DFT results

When Mg3In2S6 (C2/m) is calculated with r2SCAN, the bulk elastic modulus is 62 GPa.

We ran r²SCAN0, of the electrons alone, at long wavelengths on β-MgMoO4 (C2/m) and found that its Δn is 0.020 and its refractive index is 1.729. Experimentally, it has a refractive index of 1.83 (powder, at 589 nm, middle principal value, grain immersion in white light).